Computed values

[HSE06@PBE] Pb5Cl2Br8 in P4/n: computed electronic band gap = 3.40 eV
[HSE06@PBE] Zn2SeTe in P1: computed electronic band gap = 1.84 eV; vs measured: ZnSe0.5Te0.5 (alloy, F-43m): band gap 2.12 eV
[r²SCAN] AlGa3N3As in Cm: computed electronic band gap = 0.00 eV
[WC] gamma-TiCu in P4/nmm, -0.5% biaxial strain in the (100) plane: computed electronic band gap = 0.00 eV
[GGA-PBEsol] ZnTiH6 in Imma: computed electronic band gap = 0.00 eV
[GW (G0W0@PBEsol)] Ga4SeS3 in P3m1, under biaxial strain of +1.6% in the (0001) plane: computed electronic band gap = 1.87 eV
[GGA-PBE] Ta3Co8Al in C2/m, at 3 GPa: computed electronic band gap = 0.00 eV
[r²SCAN] TiSnS3Se in P3m1, under biaxial strain of -4.5% in the (0001) plane: computed electronic band gap = 0.00 eV
[GGA-PBE] Pd2GeSi in Pm: computed electronic band gap = 0.00 eV
[HSE06@PBE] CaCdF4 in R-3m: computed electronic band gap = 6.27 eV
[r2SCAN+rVV10] GeSe in P63mc: computed electronic band gap = 0.82 eV; vs measured: GeSe (Pnma): band gap 1.13 eV (single crystal, room-temperature absorption)
[GGA-PBEsol] Ga3Al2BN6 in Cm: computed electronic band gap = 2.97 eV
[GGA-PBEsol] RuCo2TiSi4 in R-3m: computed electronic band gap = 0.00 eV
[GW (G0W0@PBE)] 4H-SiC in P6_3mc, at 5 GPa: computed electronic band gap = 3.08 eV; vs measured: SiC (4H, P63mc) at ambient pressure: band gap 3.3 eV (approximate)
[DFT-LDA] Sn3Si4Ge7 in R3m, +1.6% (0001) biaxial strain, out-of-plane dimension fixed: computed electronic band gap = 0.00 eV
[HSE06@PBE] Al3PAsSb in P3m1, at 8 GPa: computed electronic band gap = 0.78 eV